titanium nickel silicide (Ti₃NiSi₄) [Pm], (100) plane strained biaxially by -1.5% by DFT (PBEsol) → computed band gap 0.0 eV
zinc yttrium tin sulfide (ZnY₂SnS₆) [P6̄m2] by r²SCAN+rVV10 → computed band gap 0.0 eV
LiH₂OCl [Cmcm] by hybrid DFT (HSE06) → computed band gap 6.8 eV
magnesium cadmium zinc sulfide (MgCd₂ZnS₄) [P3m1], +0.8% axial strain in the [112̄0] direction by HSE06@PBE → computed band gap 2.4 eV
wurtzite AlAs [P63mc] by WC → computed band gap 1.6 eV; vs expt.: AlAs (F-43m): band gap = 2.16 eV (298 K)
SiGeN2O [Cc] by HSE06@PBE → computed band gap 5.2 eV
Zn₂SeTe [Amm2] by DFT (PBEsol) → computed band gap 0.0 eV; vs expt.: ZnSe0.5Te0.5 (alloy, F-43m): band gap = 2.12 eV
scandium sesquioxide [Pbcn] by DFT (r2SCAN) → computed band gap 4.1 eV; vs expt.: Sc2O3 (cubic, Ia-3): band gap = 6.0 eV
hafnium zirconium nitride (Hf₆ZrN₇) [C2/m], (001) biaxial strain, ε_∥ = +2.4%, ε_⊥ = 0 by DFT (PBE) → computed band gap 0.0 eV
Sn₂SSe₃ [P3m1], lattice parameters set to W₂SSe₃ values by DFT (LDA) → computed band gap 0.0 eV
VSeTe [P-6m2] by r²SCAN+rVV10 → computed band gap 0.0 eV
cadmium zinc telluride (CdZnTe₂) [P3m1], +0.75% axial strain in the [112̄0] direction by GLLB-SC → computed band gap 1.4 eV
indium gallium aluminum arsenide (In₂GaAlAs₄) [Cm] by GW (G0W0@PBE) → computed band gap 1.0 eV
titanium platinum nickel silicide (TiPt₂NiSi₄) [Pm], (010) plane strained biaxially by +0.8% by DFT (PBEsol) → computed band gap 0.0 eV
TiSnS2Se2, sheet, on the lattice of HfSnS2Se2 by BLYP → computed band gap 0.0 eV
Sr2TiSnO6 [Fm-3m], at 4.5 GPa by hybrid DFT (HSE06) → computed band gap 4.8 eV
NaCl-type potassium iodide by GW (G0W0@LDA) → computed band gap 6.0 eV; vs expt.: band gap = 6.2 eV (rocksalt)
magnesium zinc fluoride (Mg₃ZnF₈) [Cmmm] by HSE06@PBE → computed band gap 8.1 eV
ZrTaNbN3 [Imm2], -1.2% biaxial strain in the (001) plane by DFT (r2SCAN) → computed band gap 0.0 eV
BaSrF4 [Pmn21] by HSE06@PBE → computed band gap 8.9 eV
W₂Se₃S [Cm], (001) plane strained biaxially by +2.4% by r²SCAN+rVV10 → computed band gap 0.8 eV
fluorite calcium difluoride, (001) plane strained biaxially by -0.5% by HSE06@PBE → computed band gap 9.2 eV; vs expt.: unstrained CaF2 (fluorite, Fm-3m): band gap = 12.0 eV
tungsten molybdenum telluride (WMoTe₄) [P6̄m2], (0001) plane strained biaxially by -1.5% by PBE+SOC → computed band gap 0.4 eV
Ni₃Sn₄ intermetallic [C2/m], (010) plane strained biaxially by -0.8% by DFT (PBE) → computed band gap 0.0 eV; vs expt.: unstrained Ni3Sn4 (C2/m): band gap = 0 eV (metallic, no gap)